Computed values

K4HClBr2 [P2/m] by SevenNet-0 (machine-learned potential) → volume per atom 33.4 A^3/atom
Sr3Ca3GeS8 [R-3m] by SevenNet-0 (machine-learned potential) → E_form -1.74 eV/atom
Hf4CuGaC2 [P-6m2] by SevenNet-0 (machine-learned potential) → Hill shear modulus 54.36 GPa, Young's modulus (Voigt–Reuss–Hill average) 142.8 GPa, elastic stiffness coefficient c11 208.2 GPa, elastic stiffness coefficient c12 87.15 GPa, elastic stiffness coefficient c13 95.45 GPa, elastic stiffness coefficient c33 179.0 GPa
Tl2In2Br5Cl [P1] by DFT-PBEsol → volume per atom 34.6 A^3/atom
B2 ruthenium aluminide, uniaxially strained by -3% along [111] by DFT-HSE06 → volume per atom 12.9 A^3/atom; vs observed: unstrained RuAl (Pm-3m): volume 13.39 Å³/atom (diffraction)
SrCaS2 [R-3m] by DFT (LDA) → computed direct band gap 2.736 eV
InAl2N3 [I-4m2], at p = 20 GPa by DFT-r2SCAN → min. optical phonon freq. at Γ (imag. as negative) 156.5 cm⁻¹, direction-averaged lattice contribution to the thermal conductivity at room temperature 122.7 W/(m·K), lattice thermal conductivity perpendicular to the c axis at room temperature 156.6 W/(m·K), orientation-averaged phonon thermal conductivity at room temperature for isotopically pure material 123.8 W/(m·K)
Sr2HgI4 [R-3m] by rVV10 (remark: without LO-TO splitting) → highest-frequency Γ mode without LO–TO splitting 153 cm⁻¹
AuAg [I41/amd] by DFT-r2SCAN → a-axis lattice constant 4.123 angstrom, unit cell dimension c 8.186 angstrom, mass per unit volume 14.55 g cm⁻³, mean NN distance 2.905 angstrom
Ga2BiSbO8 [Immm], on the lattice of Al2BiSbO8 by DFT-PBEsol → computed direct band gap 0.371 eV
Li2CdSnBr6 [R3] by r2SCAN+D3(BJ) (remark: doubtful: it includes the strain energy of another functional's geometry) → E_form -1.40 eV/atom
Ta2MoWC3 [R3m] by DFT-HSE06 → computed band gap 0.00 eV
Cd2Zn2SeTe3 [R3m] by DFT (LDA) → m_e* 0.06 mₑ
TiZr3SSe7 [P3m1] by HSE06+D3(BJ) → computed band gap 0.39 eV
ordered VW0.5Mo0.5 [Fm-3m] by DFT-PBEsol → min. optical phonon freq. at Γ (imag. as negative) 195.4 cm⁻¹
rutile iridium oxide, uniaxially strained by -2% along [100] by DFT-HSE06 → computed band gap 0.00 eV; vs observed: unstrained IrO2 (rutile, P42/mnm): band gap 0 eV (metallic, no gap)
Sc3Ag2Al [P-3m1] by PET-OMAD-S (machine-learned potential) → volume per atom 19.3 A^3/atom
Nb2VAu2 [I4/mmm] by DFT-r2SCAN → electrical resistivity at 300 K 45.1 μΩ·cm
Si3CN4 [Pm] by DFT-PBEsol → m_e* 0.51 mₑ
RbAg2CuS2 [I4/mmm] by optB88-vdW → E_form -0.46 eV/atom
Pb2MgSnSe4 [P2/m], uniaxially strained by +0.75% along [010] by DFT-r2SCAN → volume per atom 26.8 A^3/atom
Li5PSe [P4/mmm] by MS0 → E_form -0.99 eV/atom
zinc selenide, at p = 2 GPa by N12-SX (remark: without LO-TO splitting) → highest-frequency Γ mode without LO–TO splitting 220 cm⁻¹; vs observed: ZnSe (zinc blende, F-43m) at ambient pressure: highest zone-centre phonon 205 cm⁻¹ (powder, 300 K, Raman scattering)
ordered Sn0.5Ge3.5C [I-4m2], +2% biaxial strain parallel to (100) by DFT-r2SCAN → volume per atom 19.6 A^3/atom
ScHfAuZn [P4mm] by PET-OMAD-S (machine-learned potential) → volume per atom 18.2 A^3/atom
Ba3Li2Zn [P4/mmm] by DFT-HSE06 → E_form -0.04 eV/atom
GaAl2P2Sb [I-4m2], at p = 1 GPa by DFT-r2SCAN → computed direct band gap 1.340 eV
W2N [P63/mmc], +1.6% biaxial strain in the (0001) plane, other dimensions held by MS2 → electronic DOS in a window of about ±0.2 eV centered on the Fermi energy 0.654 states/eV per atom
Sr3Hf2TiPt6 [Cmmm] by AM05 → electronic DOS in a window of about ±0.4 eV centered on the Fermi energy 0.591 states/eV per atom
YPdAl2 [Cmcm] by SevenNet-l3i5 (machine-learned potential) → volume per atom 19.2 A^3/atom
HfNbMo3 [R3m], cell parameters taken from TaNbMo3 by DFT-PBEsol → out-of-plane (c-axis) ρλ product 10.04 10⁻¹⁶ Ω m²
In5GaAs3PSb2 [P1], -2.4% biaxial strain parallel to (010) by DFT-HSE06 → computed direct band gap 0.381 eV